- Hg2GeO4 (space group Fddd), sheet, 1 layer: HSE06@PBE calculated bandgap 4.14 eV
- FeNi (space group C2/m): DFT-PBEsol volume 10.8 Å³ per atom; vs measured: FeNi (P4/mmm): volume 11.49 Å³/atom (diffraction)
- Al<sub>2</sub>CaSi<sub>2</sub> (11-20) (space group P-3m1), 8.3 Å thick: DFT-PBEsol calculated bandgap 0.35 eV; vs measured: bulk Al2CaSi2 (Al2CaSi2 type, P-3m1): band gap 0 eV (a metal, no gap)
- MnNbP<sub>2</sub> (10-10) (space group P-3m1), 11.3 Å thick: DFT-PBEsol electronic density of states near the Fermi level (within about 0.2 eV) 0.670 states/eV per atom, spin polarization near the Fermi level -24.78 %, maximum local spin moment 2.406 μB
- zincblende aluminum arsenide (110), 8.1 Å thick: DFT-PBE IP 5.36 eV; vs measured: AlAs (F-43m): ionisation energy 6 eV
- B1 hafnium nitride: DFT-r2SCAN lattice parameter a 4.525 Å; vs measured: a = 4.52 Å (fcc)
- CoNiSi<sub>4</sub> (space group R-3m), neutral Si antisite on the Ni site, supercell size: 24 atoms, reference: pure elements: DFT (LDA) (remark: doubtful: it includes the strain energy of another functional's geometry) formation energy 2.75 eV
- ordered Hf<sub>0.8</sub>Ti<sub>0.2</sub>C (space group R-3m), neutral C vacancy (site 2 of 3), supercell size: 40 atoms, reference: pure elements: PET-MAD-S 1.6 (machine-learned potential) formation energy 1.47 eV
- CuAlCr4S8 (space group I-4m2), Sn substituting for Cr, 1 in 8: r2SCAN+rVV10 net spin magnetic moment per cell 20 μB, maximum local spin moment 2.765 μB
- WMoS2Se2 (space group Pm), V substituting for Mo (site 2 of 2), 1 in 4: HSE03 calculated gap between the highest occupied and lowest unoccupied levels 0.000 eV
- Ga2NP (space group P3m1): DFT-PBEsol electronic density of states near the Fermi level (within about 0.2 eV) 0.088 states/eV per atom
- FeLiP (100) (space group P4/nmm), 5.5 Å thick: DFT (LDA) (remark: doubtful) vacuum work function 4.51 eV
- N<sub>3</sub>TiZr<sub>2</sub> (001) (space group Immm), 9.4 Å thick: DFT-PBEsol electronic density of states near the Fermi level (within about 0.2 eV) 0.447 states/eV per atom
- Ge4Si3C (space group Pm), Sb substituting for Ge (site 2 of 4), 25% Sb: DFT-r2SCAN electronic density of states near the Fermi level (within about 0.4 eV) 0.208 states/eV per atom
- Ag2PdO2 (space group Immm), (100) surface, 10.7 Å film: DFT-PBE vacuum work function 4.86 eV
- Al<sub>2</sub>CoNi<sub>2</sub>Ti (11-20) (space group P3m1), 6.2 Å thick: vdW-DF2 electronic density of states near the Fermi level (within about 0.2 eV) 0.949 states/eV per atom
- hexagonal-diamond germanium (11-20) (space group P6<sub>3</sub>/mmc), 6.0 Å film with H-terminated surfaces: SCAN EA 2.91 eV
- ordered Cd<sub>0.8</sub>Hg<sub>0.2</sub>Te (100) (space group I-4), 20.5 Å thick: RPBE calculated minimum direct band gap 0.729 eV; vs measured: bulk Cd0.8Hg0.2Te (alloy, F-43m): band gap 1.05 eV (300 K, optical transmission)
- MgS<sub>2</sub>Se<sub>2</sub>Zn<sub>3</sub> (11-20) (space group P3m1), 9.8 Å thick: DFT-PBEsol IP 5.84 eV
- α-cristobalite silica (001) (space group P4<sub>1</sub>2<sub>1</sub>2), 10.7 Å thick: DFT-PBE average distance from each atom to its closest neighbor 1.600 Å, extent of the slab's atomic coordinates along the surface normal 9.861 Å, minimum distance between any two atoms 1.523 Å
- La2YNbO7 (space group Ama2): PBE0@PBE calculated bandgap 5.59 eV
- GeMgO<sub>6</sub>SiZn (space group R3): rigid-ion Morse (force field) volume 9.5 Å³ per atom
- C<sub>2</sub>N<sub>5</sub>Ti<sub>7</sub> (space group C2/m): DFT-PBEsol calculated bandgap 0.00 eV
- SnC2Si5 (space group Amm2): DFT-r2SCAN calculated bandgap 0.00 eV
- Co<sub>2</sub>Fe<sub>3</sub>, slab model of the (0001) surface, approx. thickness: 8 Å, orientation: {111} (parent cubic basis), substitution: Pd for outermost Co: DFT (LDA) vacuum work function 4.80 eV
- anti-CdI2-type dititanium oxide (11-20), 6.0 Å thick: DFT (LDA) electronic density of states near the Fermi level (within about 0.2 eV) 1.075 states/eV per atom
- Bi<sub>2</sub>Ga<sub>2</sub>InSb (space group P3m1), Pb at the Ga position (next to 4 Bi), 1 in every 8 substituted: DFT (LDA) substitution energy E<sub>sub</sub> 0.56 eV
- InO<sub>3</sub>Sc (space group R32): MACE-MPA-0+D3(BJ) (machine-learned potential) bulk modulus B<sub>0</sub> 166 GPa
- indium aluminum gallium sulfide In2AlGaS6 (space group R3, #146): DFT-r2SCAN calculated bandgap 1.23 eV
- LiNaNb<sub>2</sub>O<sub>6</sub> (space group R3), Sn at the Nb position (3-fold site), 1 in every 8 substituted: DFT-PBEsol net spin magnetic moment per cell 1 μB, maximum local spin moment 0.160 μB
- α-germanium nitride, C at the N position (site 3 of 4), 1 in every 16 substituted: DFT-PBE net spin magnetic moment per cell 0.999 μB, maximum local spin moment 0.383 μB
- GeO<sub>8</sub>SnTi<sub>2</sub> (space group P3): DFT-PBEsol formation energy per atom -2.27 eV per atom